vdW-DF gives SnMgO$_{2}$ in P4mm an effective mass of electrons of 0.36 m_0.
PBE predicts that 24R-ZnS in R3m has an effective mass of electrons of 0.17 m_0. As measured, ZnS (F-43m) has an electron mass of 0.2 m_e (infrared cyclotron resonance in pulsed fields).
PBE+D3(BJ) gives AgSbCl4 in C2/m (+1% biaxial strain in the (100) plane) (remark: doubtful) an effective mass of electrons of 0.80 m_0.
PBEsol gives LiBiTi$_{2}$O$_{6}$ in R3 (biaxially strained by +2% in the (0001) plane) an effective mass of electrons of 0.88 m_0.
LDA predicts that CdI2-type MgI$_{2}$ in P$\bar{3}$m1 ((0001) biaxial strain, ε$_{∥}$ = +2.4%, ε$_{⊥}$ = 0) (remark: doubtful) has an effective mass of electrons of 0.23 m_0.
LDA gives Sn$_{5}$MgO$_{6}$ in P4mm an effective mass of electrons of 0.35 m_0.
SCAN gives SiSn in R3m (biaxially strained by -3% in the (0001) plane) (remark: doubtful) an effective mass of electrons of 0.24 m_0.
PBEsol gives Cd$_{3}$ZnSe$_{4}$ in Pm an effective mass of electrons of 0.06 m_0.
PBEsol gives Cd$_{5}$SeTe$_{4}$ in R3m an effective mass of electrons of 0.05 m_0.
r2SCAN predicts that rutile ZnF2 in P42/mnm (-1.5% uniaxial strain along [001]) has an effective mass of electrons of 0.45 m_0.
PBE gives WMoO4 in P-3m1 an effective mass of electrons of 0.64 m_0.
LDA gives GeSi$_{4}$ in R3m an effective mass of electrons of 0.26 m_0.